DFT results

Compound  Space group  System  expt.  Method  Remark  Result
cubic AuYNa2Cl6  Fm-3m, #225  at 6 GPa  -  GLLB-SC  -  effective mass of electrons 0.47 m₀
rhombohedral Mg2Ag2CO  R3m, #160  +1.6% biaxial strain in the (0001) plane, other dimensions held  -  DFT-PBEsol  -  nearest-neighbor distance averaged over all atoms 2.229 Å; smallest first-neighbour distance of magnesium 1.920 Å; largest Mg–ligand distance in the first coordination shell 2.267 Å
Li2SnWO6  R3  -  -  PET-OMat-S (machine-learned potential)  -  elastic stiffness c44 101.1 GPa; VRH Poisson's ratio 0.223; isotropic aggregate VP 6.258 km s⁻¹; shear sound speed (polycrystalline) 3.738 km s⁻¹; Debye temperature from elastic constants 556.2 K
InScO3  P63/mmc  -  -  DFT-PBE  -  unit-cell edge length a 3.457 Å; lattice constant c 12.69 Å; density ρ 5.254 g/cm³; nearest-neighbor distance averaged over all atoms 2.101 Å
GaN  P63/mmc  -  GaN (P63mc): volume 11.52 Å³/atom (diffraction)  DFT (LDA)  -  mean atomic volume 15 A^3/atom
GeSiO4  P21  +1.5% biaxial strain in the (001) plane  -  PET-MAD-S 1.6 (machine-learned potential)  -  mean atomic volume 15 A^3/atom
TiBi2AlO6  R-3  +2.4% biaxial strain in the (0001) plane, other dimensions held  -  DFT-PBEsol  -  DOS within ~0.2 eV of EF 0.296 states/eV per atom; energy difference ΔE with respect to the unstrained lattice 16.39 meV/atom; mean biaxial stress (tension positive) 9.003 GPa
orthorhombic Ti3ZrSe8  C222, #21  -  -  DFT (LDA)  -  calculated band gap 0.0 eV
tetragonal NbNO5  P4/nmm, #129  -  -  DFT-PBEsol  -  formation enthalpy -1.2 eV/atom
rhombohedral SiGe  R-3m, #166  +1.5% uniaxial strain along [0001]  -  GFN1-xTB (tight binding)  -  energy difference ΔE with respect to the unstrained lattice 1.917 meV/atom; tension-positive uniaxial stress 1.722 GPa
orthorhombic MnNBr  Cmmm, #65  at 6 GPa  -  DFT-PBE  -  mean atomic volume 15 A^3/atom
monoclinic Sn3VS8  P2/m, #10  -0.8% uniaxial strain along [010]  -  PBE+D3(BJ)  -  unit-cell edge length a 6.312 Å; unit-cell parameter b 3.539 Å; lattice constant c 11.29 Å; density ρ 4.371 g/cm³; nearest-neighbor distance averaged over all atoms 2.486 Å; smallest first-neighbour distance of sulfur 2.366 Å
orthorhombic Ga10Mn2HfSr  Pmmm, #47  +2.4% biaxial strain in the (001) plane  -  MACE-MPA-0 (machine-learned potential)  -  energy difference ΔE with respect to the unstrained lattice 8.500 meV/atom; mean biaxial stress (tension positive) 2.887 GPa
Sn3CO8  C2  -  -  HSE03  -  calculated band gap 2.5 eV
orthorhombic ScTaO4 (scandium orthotantalate)  Cmc21, #36  -  -  DFT-r2SCAN  doubtful  effective mass of electrons 2.09 m₀
kesterite Cu2ZnSnSe4  I-4  -2.25% uniaxial strain along [001]  unstrained Cu2ZnSnSe4 (I-42m): volume 22.93 Å³/atom (diffraction)  DFT-PBE  -  mean atomic volume 24 A^3/atom
trigonal NiBr2 (nickel dibromide)  P-3m1, #164  started as octahedral (1T)  formation enthalpy -212 kJ/mol (CdI2 type)  DFT-r2SCAN  doubtful: it includes the strain energy of another functional's geometry  formation enthalpy -0.8 eV/atom
monoclinic NbVO4  Pc, #7  -  -  DFT-PBEsol  -  shortest interatomic distance involving V 1.928 Å
Al8As7Sb  Pm  +1% biaxial strain in the (001) plane  -  HSE06@PBE  -  calculated band gap 1.9 eV
trigonal Co2W  P-3m1, #164  -  -  DFT-PBEsol  -  net magnetic moment μ 0.7 Bohr magnetons per atom
tetragonal AlInN2  I-42d, #122  -  -  DFT (LDA)  -  mean atomic volume 12 A^3/atom
Ni2AuIn3  Cmmm  -  -  rSCAN  -  calculated band gap 0.0 eV
trigonal SnGe3  P3m1, #156  +1% biaxial strain in the (11-20) plane  -  DFT-r2SCAN  -  unit-cell edge length a 4.188 Å; lattice constant c 6.951 Å; density ρ 5.334 g/cm³; nearest-neighbor distance averaged over all atoms 2.528 Å; smallest first-neighbour distance of germanium 2.489 Å; largest Ge–ligand distance in the first coordination shell 2.683 Å
Ni6GaSi  P4/mmm  +2% uniaxial strain along [110], other dimensions held  -  optB88-vdW  -  calculated band gap 0.0 eV
trigonal WTaN2  P-3m1, #164  -  -  DFT (LDA)  -  DOS within ~0.2 eV of EF 0.409 states/eV per atom; mean Fermi velocity ⟨vF⟩ 6.016 10⁵ m/s
orthorhombic CrWSiN  Pmm2, #25  -  -  revPBE  doubtful  mean atomic volume 12 A^3/atom
monoclinic Ge3Si  C2/m, #12  -  -  PET-MAD-S 1.6 (machine-learned potential)  -  mean atomic volume 22 A^3/atom
tetragonal SnGeS4  I-4, #82  -  -  PET-OMAD-S (machine-learned potential)  without LO-TO splitting  ω_max(Γ) 382 cm-1
trigonal Sn2CuAu  P-3m1, #164  +1.5% uniaxial strain along [1-100], other dimensions held  -  DFT-PBE  -  calculated band gap 0.0 eV
cubic ZnMg3S4  Pm-3m, #221  -2.25% biaxial strain in the (001) plane  -  DFT-r2SCAN  doubtful  wavenumber of the lowest-lying optical phonon at the Brillouin zone centre (negative if imaginary) -92.37 cm-1
cubic calcium zirconium trioxide  Pm-3m, #221  at 3 GPa  CaZrO3 (Pm-3m) at ambient pressure: volume 12.99 Å³/atom (diffraction)  DFT-PBEsol  -  mean atomic volume 14 A^3/atom
Fe3AlSi  Pm-3m  -  -  LAK  doubtful  mean atomic volume 15 A^3/atom